First-principles data

When Cu substituting for Zr in HfZrO4 (I41/a) (1 in 4) is calculated with DFT (PBE) (remark: doubtful: it includes the strain energy of another functional's geometry), the substitution energy is 11.09 eV.
We ran PET-OMat-S (machine-learned potential) on γ-nickel(1 1 0) (slab thickness = 18.4 Å) and found that its surface energy σ is 2.45 J m-2. Measurements on Ni (Fm-3m) find a mean surface energy of 2.28 J/m² (solid-vapor surface).
We ran DFT (PBE) on YAuGe (P63mc) and found that its volume is 21.2 A^3/atom. When it is measured, the volume is 20.52 Å³/atom (diffraction).
We ran r2SCAN meta-GGA on Zr(i)[0] in B3 zirconium monocarbide (periodic cell with 32 atoms) and found that its net μ_spin per cell is 3.998 μ_B and its maximum site-projected spin moment is 0.281 μ_B.
We ran DFT (PBE) on monoclinic aluminium niobate(0 0 1) (No. 12) (slab thickness = 18.5 Å) and found that its ionization potential (IP) is 6.84 eV.
When Al substituting for Ge (next to 4 Ge) in Ge3Sn (P-4m2) (8.33% Al) is calculated with r2SCAN meta-GGA, the density of electronic states g(E) within roughly 0.4 eV on either side of the Fermi level is 0.196 states/eV per atom.
When Al7BN8 (No. 156) is calculated with DFT (PBE), the volume is 10.0 A^3/atom.
We ran DFT (PBEsol) on Zn(Al) (site 1 of 2) in D022 tantalum trialuminide (x_Zn = 3.7%) and found that its cell parameter a is 3.827 Å, its lattice parameter c is 8.510 Å, its doped-site bond distance d_avg, averaged over the 12 nearest neighbours is 2.803 Å and its lattice volume change on a per-atom basis is -0.091 %.